DFT (LDA) run on IrRu in I41/amd, (110) surface plane, film thickness 6.7 Å (remark: doubtful: it includes the strain energy of another functional's geometry) finished: surface energy per unit area = 3.83 J m-2
hybrid DFT (HSE06) run on ordered Cd0.8Hg0.2Te in Cm, (010) surface plane, film thickness 9.2 Å finished: ⟨dNN⟩ = 2.786 angstrom, film thickness (nucleus to nucleus) = 7.457 angstrom, closest atom–atom distance = 2.776 angstrom
DFT (r2SCAN) run on W7Ag in Cmmm finished: E_f = 0.18 eV per atom
DFT (r2SCAN) run on face-centered cubic iridium, rhenium at a substitutional site, 1.85% Re-doped finished: DOS near EF (about ±0.4 eV) = 0.833 states/eV per atom
hybrid DFT (HSE06) run on FeCaB in P4/nmm finished: DOS near EF (about ±0.4 eV) = 0.358 states/eV per atom, degree of spin polarisation around EF = -20.15 %, highest spin moment of any atom = 1.429 μ_B
DFT (PBEsol) run on CoFePtNi in P2/m finished: magnetization M = 1.38 Bohr magnetons per atom [experiment: Fe0.25Co0.25Ni0.25Pt0.25 (alloy, Fm-3m): saturation moment per atom 1.464 μB (magnetization isotherm at 50 K)]
DFT (PBEsol) run on Cu8Sb in I4/mmm, neutral boron in an interstitial position, simulation box of 27 atoms finished: DOS near EF (about ±0.4 eV) = 0.309 states/eV per atom
DFT (PBEsol) run on CsHSe in R3m, neutral vacancy on the hydrogen sublattice, 36 atoms per supercell, pure elements as reference finished: E_f = 1.38 eV
hybrid DFT (HSE06) run on CaScAsO in Pmma, neutral As-on-Sc antisite, 32-atom cell finished: calculated width of the largest electronic gap close to EF = 1.059 eV, calculated energy gap between occupied and unoccupied states = 1.059 eV
PBEsol+DMFT run on Pt2TiSe3Te3 in P3m1 finished: largest local d moment surviving at long times in the paramagnet = 0.413 μ_B, maximum equal-time d-shell moment = 1.509 μ_B
hybrid DFT (HSE06) run on YPt2Ga, (10-10) film, about 11 Å thick (on the ordered crystal's own axes), with Au for the outermost Pt finished: DOS near EF (about ±0.2 eV) = 0.406 states/eV per atom
AM05 run on V3NbB4 in Cm finished: DOS near EF (about ±0.4 eV) = 0.333 states/eV per atom
DFT (PBEsol) run on epsilon-iron monosilicide in P213 finished: volume = 10.7 Å³ per atom
r²SCAN+D3(BJ)-ATM run on YLa6S8 in I4/mmm, neutral vacancy on the sulfur sublattice (5-fold site), simulation box of 30 atoms finished: DOS near EF (about ±0.4 eV) = 0.479 states/eV per atom
PBEsol+DMFT run on Al3Co4Fe in P4/mmm finished: largest local d moment surviving at long times in the paramagnet = 2.514 μ_B, maximum equal-time d-shell moment = 2.741 μ_B
DFT (PBEsol) run on Ir6MnTi5 in P2/m, (001) surface plane, film thickness 19.8 Å (remark: not the ground state) finished: ⟨dNN⟩ = 2.599 angstrom, film thickness (nucleus to nucleus) = 17.82 angstrom, closest atom–atom distance = 2.501 angstrom
OFR2 run on Hg4PoTe3 in Pm-3m finished: E_f = -0.05 eV per atom
DFT (PBEsol) run on Mg3CaO8 in R-3 finished: volume = 10.2 Å³ per atom
DFT (PBEsol) run on chalcopyrite magnesium silicon arsenide in I-42d finished: E_f = -0.29 eV per atom
hybrid DFT (HSE06) run on Rh3Y7 in P63mc, neutral vacancy on the yttrium sublattice (site 1 of 3), simulation box of 40 atoms finished: DOS near EF (about ±0.4 eV) = 0.734 states/eV per atom
PET-OMat-S (machine-learned potential) run on GaNa4I5 in C2/m finished: B0 = 16 GPa
DFT (r2SCAN) run on WK2O3S in P-1, sulfur-site phosphorus, site fraction 1/4 finished: total spin magnetic moment of the cell = 1 μ_B, highest spin moment of any atom = 0.431 μ_B
MACE-MPA-0 (machine-learned potential) run on TaTi4N4 in I4/m, (100) surface plane, film thickness 10.0 Å finished: surface energy per unit area = 2.05 J m-2
DFT (PBEsol) run on Y3RhIn2Al3 in P31m, Si substituting for Al, 1 in 9 finished: substitutional energy = 0.03 eV
DFT (PBEsol) run on In2PtBa in P21/m finished: lattice parameter a = 4.527 angstrom, unit-cell edge length b = 8.011 angstrom, unit-cell parameter c = 6.109 angstrom, ρ = 9.062 g/cm³, ⟨dNN⟩ = 2.879 angstrom, average distance between Ba and its 13 nearest neighbours = 3.539 angstrom
hybrid DFT (HSE06) run on MnTi9Ge7 in P1, middle dopant pair finished: DOS near EF (about ±0.4 eV) = 0.439 states/eV per atom, degree of spin polarisation around EF = 2.33 %, total spin magnetic moment of the cell = 4.409 μ_B, highest spin moment of any atom = 3.961 μ_B
BEEF-vdW run on CaPtGa2 in Cmcm, (001) surface, 13.8 Å film (remark: doubtful) finished: DOS near EF (about ±0.2 eV) = 0.475 states/eV per atom
DFT (LDA) run on Sn2Pb5S5Se2 in Cm, neutral antisite selenium on the sulfur sublattice (site 2 of 5), simulation box of 42 atoms finished: calculated energy gap between occupied and unoccupied states = 0.052 eV
DFT (r2SCAN) run on ordered Fe3Ga2Si2.5Ge1.5 in Amm2 finished: ρ = 7.049 g/cm³, ⟨dNN⟩ = 2.385 angstrom, lattice parameter a = 10.24 angstrom, unit-cell edge length b = 3.633 angstrom, unit-cell parameter c = 12.31 angstrom, average distance between Si and its 7 nearest neighbours = 2.441 angstrom
DFT (LDA) run on MnMg2I4Br2 in C2/m (remark: doubtful: it includes the strain energy of another functional's geometry) finished: E_mix (ref. Mg2MnI6 and Mg2MnBr6, both P-31m) = 7.514 meV per atom
DFT (PBEsol) run on CaInClBr2 in Cmcm, (110) surface, 12.2 Å film finished: electron affinity χ = 2.99 eV
DFT (r2SCAN) run on ordered Sr0.5Ca0.5PdP in Pmm2 finished: average distance between Sr and its 10 nearest neighbours = 3.216 angstrom